Calculated properties

According to PET-MAD-S 1.6 (machine-learned potential), WZrS₂Se₂ in P3m1 (remark: doubtful: it includes the strain energy of another functional's geometry) has a formation energy of -1.00 eV/atom. At the PBE level, Bi₂ScFeO₆ in Cm shows a hole mass (harmonic mean over directions) of 1.993 m_e and a largest spin moment on one atom of 3.930 μB. According to optB86b-vdW, rhodium aluminide (RhAl) in P3m1 has a density of states within about 0.2 eV of the Fermi level of 0.610 states/eV per atom. According to PET-MAD-S 1.6 (machine-learned potential), HgBe₄SSe₄ in Imm2 has a volume of 18.7 Å³/atom. According to r²SCAN+rVV10, GeSn₃Zn₂O₆ in P4mm has a hole mass (harmonic mean over directions) of 0.834 m_e. According to PBEsol, Fe₄Pd in Fmmm has a density of states within about 0.2 eV of the Fermi level of 0.954 states/eV per atom, a spin polarisation near the Fermi level of 0.56 % and a largest spin moment on one atom of 2.600 μB. According to HSE06, SiC7 in P-43m (+2.4% biaxial strain in the (001) plane) has a calculated smallest direct gap of 3.420 eV. According to PET-MAD-S 1.6 (machine-learned potential), Zn2SSe in P-4m2 has a volume of 21.1 Å³/atom. According to SCAN, ZrSiC₂ in P3m1 has a formation energy of -0.11 eV/atom. According to PBE, Pt2RuNiSi4 in Pm (at 12 GPa) has a lattice constant a of 5.466 Å, a lattice constant b of 3.216 Å, a lattice constant c of 6.097 Å, a density of 10.26 g/cm³, a mean distance to the nearest neighbour of 2.366 Å and a mean distance from the Ru site to its 10 nearest neighbours of 2.612 Å. At the r2SCAN level, Ba₂SrTi₃O₉ in Cmmm (biaxial ε∥ = +2%, (001) plane) shows a lattice constant a of 5.731 Å, a lattice constant b of 17.17 Å, a lattice constant c of 3.917 Å, a density of 5.598 g/cm³, a mean distance to the nearest neighbour of 2.153 Å and a shortest distance from Ba to its first shell of neighbours of 2.814 Å. At the PBEsol level, TiCo₂Al in P4/mmm shows a lattice constant a of 4.062 Å, a lattice constant c of 2.898 Å, a density of 6.691 g/cm³ and a mean distance to the nearest neighbour of 2.495 Å. According to PBE, Cd₂SnSe₃ in P-3m1 (keeping the Pb₂SnSe₃ lattice) has a mean distance to the nearest neighbour of 3.064 Å and a mean distance from the Cd site to its 6 nearest neighbours of 3.046 Å. At the PBE level, NaBiO₂ in P4mm (external pressure of 7.5 GPa) shows a lattice constant a of 4.068 Å, a lattice constant c of 3.361 Å, a density of 7.881 g/cm³, a mean distance to the nearest neighbour of 2.236 Å, a shortest distance from Na to its first shell of neighbours of 2.283 Å and a longest distance from Na to its first shell of neighbours of 2.283 Å. According to LDA, GaAl₂N₃ in P-3m1 (biaxial ε∥ = +3.6%, (10-10) plane) has a calculated band gap of 1.85 eV. Experiment gives GaAl2N3 (alloy, P63mc) a band gap of 4.87 eV (film, optical transmittance and reflectance). At the TPSS level, La₂FeAlO₆ in R-3 shows a magnetic moment of 0.10 μB/atom.